{"compound": "barium metaniobate", "space_group": "C2/m", "method": "DFT-r2SCAN", "remark": "without LO-TO splitting", "highest phonon wavenumber at q = 0 (without LO–TO splitting) [cm-1]": 850}
{"compound": "Ba7InB6O18", "space_group": "R-3", "method": "DFT-r2SCAN", "remark": "without LO-TO splitting", "highest phonon wavenumber at q = 0 (without LO–TO splitting) [cm-1]": 1243}
{"compound": "tin(II) oxide carbodiimide", "space_group": "Pccn", "method": "DFT-r2SCAN", "remark": "without LO-TO splitting", "highest phonon wavenumber at q = 0 (without LO–TO splitting) [cm-1]": 2163}
{"compound": "SrZrP2O8", "space_group": "C2/m", "method": "DFT-r2SCAN", "remark": "has imaginary modes; without LO-TO splitting", "highest phonon wavenumber at q = 0 (without LO–TO splitting) [cm-1]": 1204}
{"compound": "copper germanium telluride", "space_group": "Imm2", "method": "r2SCAN+rVV10", "remark": "without LO-TO splitting", "highest phonon wavenumber at q = 0 (without LO–TO splitting) [cm-1]": 225}
{"compound": "chromium vanadate-III", "method": "r2SCAN+U", "remark": "without LO-TO splitting", "highest phonon wavenumber at q = 0 (without LO–TO splitting) [cm-1]": 943, "measured": "highest zone-centre phonon 930 cm⁻¹ (powder, Raman spectroscopy)"}
{"compound": "HfY3N4", "space_group": "Cmmm", "method": "DFT-r2SCAN", "remark": "without LO-TO splitting", "highest phonon wavenumber at q = 0 (without LO–TO splitting) [cm-1]": 599}
{"compound": "hydrogen", "space_group": "Pa-3", "method": "r2SCAN+rVV10", "remark": "At 298 K the displacement of H is too large for harmonic theory to hold; without LO-TO splitting", "highest phonon wavenumber at q = 0 (without LO–TO splitting) [cm-1]": 4416, "measured": "H2 (P63/mmc): highest zone-centre phonon 4150 cm⁻¹ (coherent Raman spectroscopy of the Q1(0) vibron)"}
{"compound": "NaLaCoWO6", "space_group": "P21", "method": "r2SCAN+U", "remark": "without LO-TO splitting", "highest phonon wavenumber at q = 0 (without LO–TO splitting) [cm-1]": 860}
{"compound": "bismuthyl nitrate", "space_group": "Aem2", "method": "r2SCAN+rVV10", "remark": "without LO-TO splitting", "highest phonon wavenumber at q = 0 (without LO–TO splitting) [cm-1]": 1627}
{"compound": "NiV3S6", "space_group": "P-1", "method": "DFT-r2SCAN", "remark": "has imaginary modes; without LO-TO splitting", "highest phonon wavenumber at q = 0 (without LO–TO splitting) [cm-1]": 369}
{"compound": "SrBiF7", "space_group": "P21/m", "method": "DFT-r2SCAN", "remark": "without LO-TO splitting", "highest phonon wavenumber at q = 0 (without LO–TO splitting) [cm-1]": 541}
{"compound": "InMnLaTe3", "space_group": "Cmcm", "method": "r2SCAN+rVV10", "remark": "has imaginary modes; without LO-TO splitting", "highest phonon wavenumber at q = 0 (without LO–TO splitting) [cm-1]": 202}
{"compound": "Al4InCuSe8", "space_group": "C2", "method": "DFT-r2SCAN", "remark": "without LO-TO splitting", "highest phonon wavenumber at q = 0 (without LO–TO splitting) [cm-1]": 401}
{"compound": "InMg2", "space_group": "P-62m", "method": "DFT-r2SCAN", "remark": "without LO-TO splitting", "highest phonon wavenumber at q = 0 (without LO–TO splitting) [cm-1]": 231}
{"compound": "NiZnCaF6", "space_group": "P42nm", "method": "r2SCAN+U", "remark": "without LO-TO splitting", "highest phonon wavenumber at q = 0 (without LO–TO splitting) [cm-1]": 510}
{"compound": "W2CuYO8", "space_group": "P-1", "method": "DFT-r2SCAN", "remark": "without LO-TO splitting", "highest phonon wavenumber at q = 0 (without LO–TO splitting) [cm-1]": 912}
{"compound": "ψ-In2Au3", "method": "DFT-r2SCAN", "remark": "has imaginary modes; without LO-TO splitting", "highest phonon wavenumber at q = 0 (without LO–TO splitting) [cm-1]": 147}
{"compound": "SrTi(PO4)2", "space_group": "C2/m", "method": "DFT-r2SCAN", "remark": "without LO-TO splitting", "highest phonon wavenumber at q = 0 (without LO–TO splitting) [cm-1]": 1196}
{"compound": "Cr2BiAgO8", "space_group": "P-3m1", "method": "DFT-r2SCAN", "remark": "has imaginary modes; without LO-TO splitting", "highest phonon wavenumber at q = 0 (without LO–TO splitting) [cm-1]": 1034}
{"compound": "TbRh2Ge2", "space_group": "I4/mmm", "method": "DFT-r2SCAN", "remark": "without LO-TO splitting", "highest phonon wavenumber at q = 0 (without LO–TO splitting) [cm-1]": 273}
{"compound": "K3LaAs2O8", "space_group": "P21", "method": "DFT-r2SCAN", "remark": "without LO-TO splitting", "highest phonon wavenumber at q = 0 (without LO–TO splitting) [cm-1]": 879}
{"compound": "TaZrCr2O8", "space_group": "Cmmm", "method": "r2SCAN+U", "remark": "has imaginary modes; without LO-TO splitting", "highest phonon wavenumber at q = 0 (without LO–TO splitting) [cm-1]": 814}
{"compound": "Cd3MgTe4", "space_group": "P-43m", "method": "r2SCAN+rVV10", "remark": "without LO-TO splitting", "highest phonon wavenumber at q = 0 (without LO–TO splitting) [cm-1]": 252}